First-principles data

With r²SCAN+U+rVV10, we obtain for Mn7Sb10O18I8 [P-1] a calculated minimum direct band gap of 2.30 eV.
Calculations on Ag2CdSiSeS3 [Cm] with HSE06 yield a calculated minimum direct band gap of 1.99 eV, a calculated band gap including spin-orbit coupling of 1.84 eV, a calculated density of 4.74 g/cm³ and a signed distance to the hull of all other phases (positive above) of 25 meV/atom.
With HSE06, we obtain for MgBe2P2 [P-3m1] a calculated minimum direct band gap of 3.50 eV.
Calculations on InSbTe3 [R3m] with HSE06 yield a calculated minimum direct band gap of 0.69 eV.
With HSE06, we obtain for weberite-type Na2ZnAlF7 a calculated minimum direct band gap of 7.38 eV.
With HSE06, we obtain for LiAc2TaO6 [P2_1/c] a calculated minimum direct band gap of 5.77 eV and a calculated band gap including spin-orbit coupling of 5.64 eV.
With HSE06, we obtain for Rb2In2B2P4O16(OH)2 [P-1] a calculated minimum direct band gap of 6.29 eV.
With HSE06, we obtain for KScO2 [R-3m] a calculated minimum direct band gap of 5.90 eV, a calculated density of 3.53 g/cm³ and a signed distance to the hull of all other phases (positive above) of -87 meV/atom. Measurements on it find a density of 3.46 g/cm³ (α-NaFeO2 type, powder).
With r²SCANh, we obtain for Y3CuSiS7 [P63] a calculated minimum direct band gap of 2.90 eV, a calculated band gap including spin-orbit coupling of 2.68 eV, a calculated density of 4.02 g/cm³ and a signed distance to the hull of all other phases (positive above) of -30 meV/atom. Experimentally, Y3CuSiS7 (P63) has a density of 4.069 g/cm³ (hexagonal, X-ray density).
Calculations on MgCd2Se3 [Imm2] with r²SCAN yield a calculated minimum direct band gap of 1.70 eV.
Calculations on double perovskite NaLaMgTeO6 with HSE06 yield a calculated minimum direct band gap of 4.87 eV and a calculated band gap including spin-orbit coupling of 4.85 eV.
Calculations on GdLuI6 [R3] with HSE06 yield a calculated minimum direct band gap of 3.86 eV.
With HSE06+D3, we obtain for Pb3SnTe4 [P4/mmm] a calculated minimum direct band gap of 0.51 eV, a calculated band gap including spin-orbit coupling of 0.00 eV, a calculated density of 8.11 g/cm³ and a signed distance to the hull of all other phases (positive above) of 6 meV/atom.
Calculations on cation-ordered wurtzite Zn3WN4 with HSE06 yield a calculated minimum direct band gap of 4.08 eV and a calculated band gap including spin-orbit coupling of 3.88 eV. When it is measured, the band gap is 4.0 eV (powder, diffuse reflectance).
With r²SCAN+rVV10, we obtain for K2SiAs2 [Ibam] a calculated minimum direct band gap of 1.61 eV.
With HSE06, we obtain for LiMgAsO4 [Pnma] a calculated minimum direct band gap of 5.85 eV, a calculated band gap including spin-orbit coupling of 5.85 eV, a calculated density of 3.73 g/cm³ and a signed distance to the hull of all other phases (positive above) of 7 meV/atom.
With r²SCANh, we obtain for BaCuTe2 [P2_1/c] a calculated minimum direct band gap of 1.30 eV, a calculated density of 6.21 g/cm³ and a signed distance to the hull of all other phases (positive above) of 76 meV/atom.
Calculations on Ba6Lu2W3O18 [R-3m] with HSE06 yield a calculated minimum direct band gap of 4.28 eV, a calculated density of 7.92 g/cm³ and a signed distance to the hull of all other phases (positive above) of -21 meV/atom.
With HSE06, we obtain for Ba2ZnP2 [Ibam] a calculated minimum direct band gap of 1.43 eV and a calculated band gap including spin-orbit coupling of 1.26 eV.
Calculations on CuGe12Si16Sb3 [P1] with HSE06 yield a calculated minimum direct band gap of 0.91 eV and a calculated band gap including spin-orbit coupling of 0.54 eV.
With HSE06, we obtain for Sr3Co2O6 [R-3c] a calculated minimum direct band gap of 2.68 eV.
Calculations on tripotassium vanadate [I-42m] with HSE06 yield a calculated minimum direct band gap of 5.19 eV, a calculated density of 2.38 g/cm³ and a signed distance to the hull of all other phases (positive above) of 50 meV/atom.
Calculations on Li5Fe3Ti2O10 [P-1] with r²SCAN+U yield a calculated minimum direct band gap of 1.25 eV.
Calculations on CsTbZnSe3 [Cmcm] with HSE06 (remark: 4f levels left out) yield a calculated minimum direct band gap of 3.06 eV.
With HSE06, we obtain for SrO3 [Aea2] a calculated minimum direct band gap of 4.50 eV.
With HSE06, we obtain for Cu2HgSiTe3S [Cm] a calculated minimum direct band gap of 0.91 eV.
Calculations on GeSiS3 [P2_1/c] with HSE06 yield a calculated minimum direct band gap of 2.90 eV and a calculated band gap including spin-orbit coupling of 2.89 eV.
Calculations on Pb3TiO5 [P2_1/m] with HSE06 yield a calculated minimum direct band gap of 3.45 eV, a calculated band gap including spin-orbit coupling of 2.73 eV, a calculated density of 8.15 g/cm³ and a signed distance to the hull of all other phases (positive above) of 10 meV/atom.
Calculations on CaCrTeO6 [P312] with HSE06 yield a calculated minimum direct band gap of 2.78 eV and a calculated band gap including spin-orbit coupling of 2.75 eV.
With HSE06, we obtain for CuAlP2S6 [R3] a calculated minimum direct band gap of 3.36 eV.
With HSE06, we obtain for Mg5Te3Se2 [I-4m2] a calculated minimum direct band gap of 3.04 eV and a calculated band gap including spin-orbit coupling of 2.77 eV.
With HSE06, we obtain for pyrite-type MgTe2 [Pa-3] a calculated minimum direct band gap of 1.91 eV, a calculated band gap including spin-orbit coupling of 1.81 eV, a calculated density of 5.28 g/cm³ and a signed distance to the hull of all other phases (positive above) of -21 meV/atom.